Computed values

At the HSE level, Cu2GeTe3 (Cm) (Imm2 order) shows a density of states within about 0.4 eV of the Fermi level of 0.097 states/eV per atom.

At the HSE level, Co2NiSi2 (R3m) shows a formation energy of -0.2 eV/atom.

At the HISS level, GdCoGe3 (I4mm) (on the lattice of LaCoGe3) shows a net magnetic moment of 1.4 μB/atom.

At the optB88-vdW level, C4H8N2O3 (P21) (at a pressure of 3 GPa) shows a theoretical smallest direct gap of 4.465 eV.

At the GGA-PBEsol level, CoAl6 (R-3m) (collinear AFM, moments changing sign from one (0001) plane to the next) shows a net magnetic moment of 0.0 μB/atom.

At the GGA-PBEsol level, Ta2SiC (P63/mmc) shows a theoretical band gap of 0.0 eV.

According to GGA-PBEsol, Ni2Mn (P-3m1) (remark: not the ground state) has an orbital moment of the most magnetic element of 0.009 μB.

According to HSE12s, MgPd5Al4 (P4/mmm) has a theoretical band gap of 0.0 eV.

At the r²SCAN level, TiW2Mo4Al (R3m) (ordered R3m structure with 50% unlike-atom pairs) shows a volume of 16 Å³/atom.

At the TM level, YSc5SiSe3S2 (Cm) (remark: doubtful: it includes the strain energy of another functional's geometry) shows a formation energy of -1.7 eV/atom.

At the optPBE-vdW level, KBeP (P63/mmc) shows a lowest optical phonon at the zone centre (negative if imaginary) of 92.67 cm⁻¹.

In the lab, PbSe0.5Te0.5 (alloy, Fm-3m) shows a band gap of 0.3 eV (300 K, optical gap). At the HSE level, ordered PbSe0.5Te0.5 (P-3m1) shows a theoretical smallest direct gap of 1.344 eV.

At the GGA-PBEsol level, Fe5GaAl2 (P4/mmm) shows a density of states within about 0.4 eV of the Fermi level of 1.050 states/eV per atom, a spin polarisation near the Fermi level of -28.06 %, a largest spin moment on one atom of 2.197 μB and an energy relative to the I4/mmm order of 1.612 meV/atom.

According to PBEsol+DMFT, La2NiGa10 (I4/mmm) ((100) in-plane biaxial strain of +3%) has a largest lasting moment of a d shell in the paramagnet of 0.041 μB, a largest instantaneous moment of a d shell of 0.984 μB and a mass enhancement of the quasiparticles of 1.039.

According to MACE-MPA-0 (machine-learned potential), TiCr2Pd9 (P4/mmm) has a lowest optical phonon at the zone centre (negative if imaginary) of 75.78 cm⁻¹.

According to GGA-PBEsol, PtPd2Ni6 (C2/m) (at the lattice parameters of PtPd2Cu6) has a net magnetic moment of 0.6 μB/atom.